Simulation summary

* NiBr2, sheet, two layers, turned 180°, Br over a deeper Br: rSCAN maximum local spin moment 1.534 μ_B
* cobalt chloride (CoCl2), free-standing 2D crystal, bilayer, 0° twist, Cl atop Co: DFT-PBEsol maximum local spin moment 2.442 μ_B
* cobalt bromide (CoBr2), free-standing 2D crystal, parallel-stacked bilayer, Br on top of Br: rev-vdW-DF2 maximum local spin moment 2.423 μ_B, interlayer binding energy Eb of the two sheets 0.162 J m⁻²
* SbAsFeGaO6 (space group R3), 1 + 1 superlattice: PBE+rVV10L+U (remark: not the ground state) maximum local spin moment 4.253 μ_B
* vanadium telluride (VTe2), free-standing 2D crystal, bilayer, 180° twist, Te on top of V: DFT (LDA) maximum local spin moment 0.598 μ_B, interlayer binding energy Eb of the two sheets 0.305 J m⁻²
* iron bromide (FeBr2), free-standing 2D crystal: hybrid DFT (HSE06) maximum local spin moment 3.632 μ_B
* manganese bismuth telluride (MnBi2Te4), free-standing 2D crystal, bilayer, 180° twist, Te on top of Bi: DFT (LDA) maximum local spin moment 4.007 μ_B
* CrSe2, sheet: hybrid DFT (HSE06) maximum local spin moment 2.900 μ_B
* CrPCl, free-standing 2D crystal: rev-vdW-DF2 maximum local spin moment 2.355 μ_B
* bismuth scandium iron oxide (Bi2ScFeO6) (space group R3), (2,2) superlattice: DFT-PBE maximum local spin moment 3.939 μ_B
* cobalt iodide (CoI2), free-standing 2D crystal, bilayer, one layer rotated by 180°, I directly above I: hybrid DFT (HSE06) maximum local spin moment 1.357 μ_B
* Cu3RhN (space group Pm-3m): BLYP maximum local spin moment 0.274 μ_B
* α-FeSO4 (space group Cmcm): LDA+U maximum local spin moment 3.799 μ_B [expt.: ordered moment = 4.1 μB (CrVO4 type, for Fe)]
* Cr2Se2Te, free-standing 2D crystal, double layer, no relative rotation, tellurium above deeper-lying selenium: DFT (LDA) maximum local spin moment 3.128 μ_B, interlayer binding energy Eb of the two sheets 0.387 J m⁻²
* MnFeS2O8 (space group C2/m), (1,1) superlattice: PBE+U maximum local spin moment 4.690 μ_B
* hafnium vanadium oxide (HfVO4) (space group I-4m2): DFT (r2SCAN) maximum local spin moment 1.075 μ_B
* Co-Pd compound CoPd (space group P-6m2), (1,1) superlattice: DFT-PBEsol maximum local spin moment 1.912 μ_B, direction-averaged ωp 6.284 eV, bare in-plane plasma frequency ωp,ab 6.450 eV, ħω_p,c 5.937 eV, direction-averaged ρλ 6.978 10⁻¹⁶ Ω m², basal-plane ρλ 6.598 10⁻¹⁶ Ω m² [expt.: CoPd (alloy, Fm-3m): ordered moment = 2 μB (for Co, neutron diffuse scattering)]
* MnS2, sheet, two layers, parallel, S over S: DFT (r2SCAN) maximum local spin moment 2.926 μ_B
* TiGaAl2As4 (space group P-4m2): rVV10 maximum local spin moment 0.720 μ_B
* NiClBr, free-standing 2D crystal, bilayer, 0° twist, Cl atop Ni: PBEsol+U maximum local spin moment 1.631 μ_B